First-principles data

1. Hf$_{4}$C$_{3}$O (Cmmm): v2-sregTM density of electronic states g(E) within roughly 0.4 eV on either side of the Fermi level 0.225 states/eV per atom
2. Mg$_{2}$PtSn (P6$_{3}$/mmc): OFR2 density of electronic states g(E) within roughly 0.2 eV on either side of the Fermi level 0.205 states/eV per atom
3. Ni3Ti-type TiPt$_{3}$ (0001), 6.7 Å film: vdW-DF3-opt1 WF 5.42 eV [experimental value: TiPt3 (Pm-3m): work function 5.02 eV (single crystal, (111) face, ultraviolet photoelectron spectroscopy)]
4. CdHg$_{6}$ZnSe$_{8}$ (P$\bar{4}$2m), neutral mercury-on-selenium antisite (next to 3 Hg and 1 Zn), 32-atom cell, from the pure elements: HSE06 (remark: doubtful: it includes the strain energy of another functional's geometry) ΔE$_{f}$ 2.21 eV
5. Nb$_{2}$MoSi$_{2}$ (P4/mbm), chromium atom occupying a molybdenum lattice site, 1 in 6: vdW-DF (remark: doubtful: it includes the strain energy of another functional's geometry) substitution energy E$_{sub}$ 0.29 eV
6. CsSnSbBr$_{6}$ (11$\bar{2}$0) (P312), 7.4 Å film: vdW-DF-cx (remark: doubtful: it includes the strain energy of another functional's geometry) surface formation energy 0.16 J/m^2
7. CaMg$_{2}$Cu$_{2}$ (I4/mmm), neutral copper self-interstitial, 25-atom cell: r2SCAN density of electronic states g(E) within roughly 0.4 eV on either side of the Fermi level 0.440 states/eV per atom
8. Nb3In (Pm-3n), Ta substituting for In, 1 in 8: PBEsol density of electronic states g(E) within roughly 0.4 eV on either side of the Fermi level 1.165 states/eV per atom
9. MgCoAs (110) (Pnma), 5.0 Å film: HSE06 (remark: doubtful: it includes the strain energy of another functional's geometry) surface formation energy 0.48 J/m^2
10. tetragonal Ir<sub>2</sub>MoNi<sub>6</sub>Rh<sub>6</sub>W (No. 121): PBEsol V/N 12.7 A^3/atom
11. MgIr2Sn2, (10-10) film, about 12 Å thick (on the ordered crystal's own axes), with Co for the outermost Ir: PBEsol magnetic moment 0.12 μB per atom
12. La2NiN2 (Fmmm): r2SCAN compression modulus 118 GPa